Simulation summary

We ran PW91 on bcc elemental iron and found that its net spin moment is 2.15 μB/atom. Experiment gives Fe (Im-3m) a saturation moment per atom of 2.22 μB (from saturation magnetisation).

We ran LDA on an ultrathin sheet of MoSeTe (P6₃mc) (2-layer-thick film) and found that its cleavage energy Ecl is 0.30 J m-2.

When Cd replacing Pb in antiperovskite Ca₃PbO (1 out of 8) is calculated with r²SCAN (remark: doubtful: the moment doesn't fit the electron count, so bands are partly filled on this k-mesh), the net μ_spin per cell is 1 Bohr magnetons and the maximum local spin moment is 0.079 Bohr magnetons.

When a (100) slab of CoCuAl₂ (Pmn2₁) (8.3 Å thick layer) is calculated with PBE (remark: doubtful: it includes the strain energy of another functional's geometry), the surface energy γ is 1.23 J m-2.

We ran PET-OMAD-S (machine-learned potential) on a (010) slab of NaCd (Pmmn) (7.8 Å thick layer) and found that its surface energy γ is 0.31 J m-2.

We ran PBEsol on Na5Cl4Br (R-3m) and found that its volume per atom is 22.9 Å³/atom.

We ran LDA on a neutral Nb-on-Hf antisite in HfNbCN (R3m) (28-atom cell) and found that its near-Fermi-level density of states (DOS, window half-width ≈ 0.4 eV) is 0.323 states/eV per atom.

We ran r²SCAN on a (101̄0) slab of Hf₃As₂S₃ (P6̄2m) (12.3 Å thick layer) and found that its work function φ is 4.41 eV.

We ran PET-MAD-S 1.6 (machine-learned potential) on MgCd3Zn4Se8 (P3m1) and found that its compression modulus is 53 GPa.

When monoclinic KO₃Cl is calculated with HSE06+D3(BJ), the calculated largest gap near EF is 7.208 eV and the calculated energy separation between the highest filled and lowest empty states is 7.208 eV. Measurements on it find a band gap of 8.0 eV (reflection and photoemission yield spectra).

When an ultrathin sheet of VSn₂S₂Se₄ (C2/m) (2-layer-thick film) is calculated with PBE+D3(BJ) (remark: doubtful: the cells may differ in a second way, such as a distortion that only some of them made, so their differences needn't come from the stated change), the work function φ is 5.59 eV.

When ordered Sc₀.₆Ga₀.₄N (Immm) is calculated with r²SCAN, the Hill-averaged shear modulus GH is 119.2 GPa, the Hill-averaged Young's modulus is 302.8 GPa, the Poisson's ratio (Voigt–Reuss–Hill average) is 0.270, the vL (polycrystal) is 8.378 km s⁻¹, the transverse elastic wave velocity in the polycrystal is 4.701 km s⁻¹ and the ΘD (elastic) is 709.0 K.